Computed values

formula	symmetry	system	measured	method	remark	result
CsBr	Fm-3m	on the lattice of CsCl	unstrained CsBr (Pm-3m): band gap 7.3 eV	DFT (LDA)	-	theoretical energy band gap 4.25 eV
tungsten carbide (W6C5)	C2/m	-	-	RPBE	doubtful: it includes the strain energy of another functional's geometry	E_form 0.10 eV per atom
tin oxide (SnO2)	P6222	-	SnO2 (P42/mnm): volume 11.91 Å³/atom (diffraction)	PBE+D3	-	average volume per atom 22.8 Å3/atom
B20 CoSi	P213	+2.4% biaxial strain in the (001) plane	-	GFN1-xTB (tight binding)	-	average volume per atom 11.8 Å3/atom
NbWSe4	-	sheet	-	DFT-PBEsol	-	work function φ 5.40 eV
indium gallium aluminum phosphide (InGaAlP3)	Cm	under an applied pressure of 1 GPa	-	HSE06@PBE	-	theoretical energy band gap 2.22 eV
Pt-Au-Sn compound PtAuSn2	P-3m1	-	-	optB86b-vdW	-	average volume per atom 21.6 Å3/atom
TiSn2S3Se3	P3m1	(0001) plane strained biaxially by -2.25%, remaining dimensions unchanged	-	PBE+D3(BJ)	-	energy difference ΔE with respect to the unstrained lattice 11.71 meV atom⁻¹; average in-plane stress (σxx + σyy)/2 (tensile > 0) -3.624 GPa
Ti3VC2N2	R3m	(0001) biaxial strain, ε = -4.5%	-	PET-MAD-S 1.6 (machine-learned potential)	-	energy difference ΔE with respect to the unstrained lattice 63.26 meV atom⁻¹; average in-plane stress (σxx + σyy)/2 (tensile > 0) -25.00 GPa
hafnium niobium silicide (HfNbSi4)	Amm2	-	-	PW91	-	N(E) within ~0.2 eV of EF 0.445 states/eV per atom
Mo4S5Se3	Pm	Pm order with 55% unlike pairs	-	rVV10	doubtful: it includes the strain energy of another functional's geometry	E_form -0.79 eV per atom
4H-ZnS	P63mc	+1.5% biaxial strain in the (0001) plane, other dimensions held	unstrained ZnS (phase not stated): hole mass 0.57 m_e (average weighted mass)	DFT-r2SCAN	-	directionally averaged hole effective mass (harmonic mean) 0.436 m_e
Ni2Cu3Al5	P4/mmm	+1.5% shear strain between [001] and [100]	-	EAM (force field)	-	shearing stress 0.800 GPa
CoNiGeSi	P21	-1.5% biaxial strain in the (010) plane	-	DFT-PBE	-	maximum first-shell bond length around silicon 2.857 Å; out-of-plane strain ε⊥ for the (010) orientation 1.639 %
Sn2LaNbO6	P4/mmm	-	-	SCAN	doubtful: it includes the strain energy of another functional's geometry	E_form -1.88 eV per atom
In4SbAs3	P-43m	-	-	SevenNet-l3i5 (machine-learned potential)	-	average volume per atom 31.2 Å3/atom